Computed values

Mo₂Ag₃Co₃ (Amm2); PET-OMat-S (machine-learned potential); volume: 15 Å3/atom
WTiCrC₃ (P-6m2), P-6m2 chemical order, 0% hetero-pairs; r2SCAN-L; N(E) within ~0.4 eV of EF: 0.442 states/eV per atom; spin polarization around the Fermi energy: 19.41 %; maximum site-projected spin moment: 0.190 μB
Fr4Mg2Se3O (Cm); mTASK; effective mass of electrons: 0.31 m0
Sr₂PdLiAs₂ (P-6m2), +1% uniaxial deformation along [010], cell otherwise fixed; r²SCAN; nearest-neighbor distance averaged over all atoms: 2.774 angstrom; smallest first-neighbour distance of arsenic: 2.516 angstrom; maximum distance from As to its first-shell neighbors: 2.529 angstrom
In₃Ga₃NSb₅ (Pmm2); HSE (remark: doubtful: it includes the strain energy of another functional's geometry); enthalpy of formation: 0.2 eV per atom
purple plague (AuAl₂) (Fm-3m); LDA; volume: 18 Å3/atom; vs experiment: volume 18.00 Å³/atom (diffraction)
CoPd4 (I4/m), no spin; r²SCAN (remark: doubtful: it includes the strain energy of another functional's geometry); energy relative to the ferromagnetically initialized state: 1155 meV per Co atom
RbAlS₂ (P4₂/m); HSE06+BSE; R(589 nm): 9.170 %; 589 nm refractive index: 1.869
TiSnPtSe₆ (P312), at 4 gigapascals; rev-vdW-DF2; volume: 22 Å3/atom
SrMgAuSi₂ (I-4m2); r2SCAN-L; enthalpy of formation: -0.5 eV per atom
ScTiGeN (P-3m1); GGA-PBEsol; N(E) within ~0.2 eV of EF: 0.511 states/eV per atom; G_VRH: 84.81 GPa; polycrystalline Young's modulus (Hill): 212.5 GPa; second-order elastic constant C11: 223.3 GPa; second-order elastic constant C12: 65.06 GPa; second-order elastic constant C13: 116.9 GPa
yttrium orthoaluminate (Pnma), under biaxial strain of +1% in the (100) plane; PET-OMat-S (machine-learned potential); elastic strain energy: 2.374 meV/atom; average in-plane stress (σxx + σyy)/2 (tensile > 0): 3.578 GPa